Simulation summary

crystal; symmetry; case; lab value; method; remark; result
SrLaPt2P2; P-3m1; -; -; MS-PBEl; -; density of states within about 0.2 eV of the Fermi level 0.217 states/eV per atom
NpAu2Ge2; I4/mmm; -; -; PBEsol+SOC; not the ground state; "density of states within about 0.2 eV of the Fermi level 1.537 states/eV per atom; largest spin moment on one atom 3.495 μB; largest orbital moment on one atom, in size 3.795 μB"
Mg7Sn; P-6m2; -; -; LAK; doubtful; density of states within about 0.2 eV of the Fermi level 0.431 states/eV per atom
Sr2ScCuO6; Fm-3m; same cell size and shape as Sr2ScAuO6; -; DFT-r2SCAN; -; density of states within about 0.2 eV of the Fermi level 0.582 states/eV per atom
LaTiNi2Ge2; P-3m1; -; -; BEEF-vdW; -; density of states within about 0.2 eV of the Fermi level 0.702 states/eV per atom
V2IrRh; Cmmm; strained +5.4% in shear between [100] and [001]; -; DFT-r2SCAN; -; "density of states within about 0.2 eV of the Fermi level 0.570 states/eV per atom; energy relative to the unstrained cell 9.523 meV/atom; shear stress 4.162 GPa"
CsCl-type CoGa; -; uniaxial strain ε = +3.6% along [001]; -; r2SCAN-L; doubtful: the average over energy may be far from the value at the Fermi level itself, and can even change the other way; density of states within about 0.2 eV of the Fermi level 0.557 states/eV per atom
CuO; P4_2/mmc; +2.25% biaxial strain in (110), no Poisson relaxation; -; DFT-r2SCAN; -; "density of states within about 0.2 eV of the Fermi level 0.551 states/eV per atom; mean Fermi velocity 2.998 10⁵ m/s; energy relative to the unstrained cell 12.23 meV/atom; mean in-plane stress, positive in tension 8.248 GPa"
L12 TiPd3; Pm-3m; +2.4% biaxial strain in the (111) plane, other dimensions held; -; DFT-HSE06; doubtful: the average over energy may be far from the value at the Fermi level itself, and can even change the other way; "density of states within about 0.2 eV of the Fermi level 0.338 states/eV per atom; mean Fermi velocity 2.967 10⁵ m/s"
phi-AgIn2; I4/mcm; uniaxial strain ε = -0.75% along [001]; -; r2SCAN+SOC; -; density of states within about 0.2 eV of the Fermi level 0.383 states/eV per atom
Nb2Cr3Ru; R-3m; -; -; MS0; -; density of states within about 0.2 eV of the Fermi level 1.311 states/eV per atom
V5Al; C2/m; same cell size and shape as Cr5Al; -; DFT-r2SCAN; -; density of states within about 0.2 eV of the Fermi level 1.229 states/eV per atom
TlKIn2O2; Cm; P = 8 GPa; -; TPSS; -; density of states within about 0.2 eV of the Fermi level 0.120 states/eV per atom
Ti4Mo; I4/m; uniaxial strain ε = +1.5% along [100]; -; DFT-r2SCAN; -; "density of states within about 0.2 eV of the Fermi level 1.438 states/eV per atom; energy relative to the unstrained cell -0.115 meV/atom; uniaxial stress, positive in tension 0.838 GPa"
TaPtSi; P-62m; -; -; DFT-r2SCAN; -; "density of states within about 0.2 eV of the Fermi level 0.527 states/eV per atom; shear modulus (Hill average) 114.6 GPa; Young's modulus (Hill average) 296.4 GPa; elastic constant C11 394.0 GPa; elastic constant C12 178.7 GPa; elastic constant C13 166.8 GPa"
fluorite-type LaH2; Fm-3m; -; -; r2SCAN-L; -; "density of states within about 0.2 eV of the Fermi level 0.321 states/eV per atom; mean Fermi velocity 5.028 10⁵ m/s"
Ru3AgCu4; P2/m; -; -; DFT-r2SCAN; -; density of states within about 0.2 eV of the Fermi level 0.932 states/eV per atom
Zn3Sn2Se5; I4/mmm; -; -; DFT-PBEsol; -; density of states within about 0.2 eV of the Fermi level 0.214 states/eV per atom
Sr3Ag4Si2; C2/m; on the lattice of Sr3Zn4Si2; -; DFT-r2SCAN; -; density of states within about 0.2 eV of the Fermi level 0.341 states/eV per atom
Mg4IrPtAl2; P-6m2; (0001)-plane biaxial strain: +1%; -; r2SCAN+rVV10; -; density of states within about 0.2 eV of the Fermi level 0.458 states/eV per atom
WCo4Al3; I4/mmm; -; -; DFT-r2SCAN; -; "density of states within about 0.2 eV of the Fermi level 0.280 states/eV per atom; spin polarisation near the Fermi level 82.56 %; largest spin moment on one atom 0.913 μB"
Ir6NiRu; Cmmm; (001)-plane biaxial strain: -1.2%; -; DFT-PBEsol; doubtful: the average over energy may be far from the value at the Fermi level itself, and can even change the other way; density of states within about 0.2 eV of the Fermi level 1.104 states/eV per atom
Fe4Co3; I4/mmm; -; -; DFT-PBEsol; -; "density of states within about 0.2 eV of the Fermi level 0.764 states/eV per atom; spin polarisation near the Fermi level -61.40 %; largest spin moment on one atom 2.693 μB"
Mn3Si; Pm-3n; P = 6 GPa; Mn3Si (Fm-3m) at ambient pressure: ordered moment = 0.19 μB (single crystal, for Mn, single-crystal neutron diffraction); DFT (LDA); -; "density of states within about 0.2 eV of the Fermi level 1.488 states/eV per atom; spin polarisation near the Fermi level 23.36 %; largest spin moment on one atom 0.368 μB"